Simulation summary

compound  space group  system  theory  remark  mean atomic volume [Å³ per atom]  lab value
KLiSe  Pnma  -  r2SCAN meta-GGA  -  24.1  KLiSe (P4/nmm): volume = 24.62 Å³/atom (diffraction)
scheelite-type lanthanum orthoarsenate  -  -  PET-OMAD-S (machine-learned potential)  -  13.6  -
TiMoS4  Pm  -  HSE06+D3(BJ)  -  17.0  -
t-hafnium dioxide  -  -  DFT (PBEsol)  -  10.9  HfO2 (P21/c): volume = 11.53 Å³/atom (diffraction)
TiTa3Si2  No. 42  -  r2SCAN meta-GGA  -  15.8  -
MgCd3Te4  P3m1  -  TM  -  34.1  -
HfTiCu  I4mm  -  r2SCAN+SOC  -  16.8  -
Pt4NbV3  No. 139  -  PET-MAD-S 1.6 (machine-learned potential)  -  14.6  -
CaAlSi  P4/nmm  -  N12  -  19.9  -
Li3VO4 (trilithium vanadate)  No. 121  -  AM05  -  10.8  Li3VO4 (Pmn21): volume = 10.65 Å³/atom (diffraction)
Ta2V2WMo  No. 99  -  r2SCAN meta-GGA  -  15.6  -
Ba2SrBi2  No. 164  -  vdW-DF2  -  48.4  -
BaIr2Ni  No. 166  -  HSE06 hybrid DFT  -  22.7  -
Pb2PtSeS2  No. 15  -  vdW-DF-cx  -  23.3  -
Ba3Sr2CaF6  No. 12  -  r2SCAN meta-GGA  -  27.7  -
ordered Ga0.4Al0.6N  No. 160  -2.4% biaxial strain parallel to (0001)  DFT (PBEsol)  -  10.4  -
CdPbTeO6  No. 149  -  MS0  -  13.7  -
LiZnSbO4  No. 82  -  HSE06 hybrid DFT  -  14.2  -
ZrSi2C3  No. 44  -  PBE0-1/3  -  12.0  -
Rh2In2Sn  No. 164  -1.5% biaxial strain parallel to (0001)  DFT (PBEsol)  -  18.5  -
dolomite CaMgC2O6  -  +0.5% uniaxial deformation along [0001]  vdW-DF3-opt1  -  10.6  unstrained CaMgC2O6 (R-3): volume = 10.69 Å³/atom (diffraction)
SbAlPAs  P-4m2  -  DFT (PBEsol)  -  25.8  -
LaNbO4  I41/amd  -  r2SCAN+D3(BJ)  -  16.4  LaNbO4 (C2/c): volume = 13.85 Å³/atom (diffraction)
ordered Rb2S0.5Se0.5  No. 123  +1% biaxial strain parallel to (001)  HSE06 hybrid DFT  -  42.0  -
Mg3CdTeS3  No. 160  -  r2SCAN meta-GGA  -  25.7  -
SnBr2I2  No. 15  -  PBEsol+D3(BJ)  -  35.9  -
PbGe8Si3  P3m1  -  HSE06 hybrid DFT  -  23.4  -
SnGeSeTe  No. 99  under 1.5 GPa pressure  HSE12s  doubtful: the cell's symmetry or starting geometry may have kept it from a lower structure  27.1  -
In2Al3GaAs4P2  Cm  -  HSE06 hybrid DFT  -  23.8  -
WNi2Pd2  Cm  -  r2SCAN meta-GGA  -  13.2  -
Hf5TiS6  P-62m  +2% biaxial strain in the (0001) plane  PET-OMAD-S (machine-learned potential)  -  16.8  -
L12 NbRu3  Pm-3m  +2% uniaxial strain along [001]  SCAN+rVV10  -  14.4  -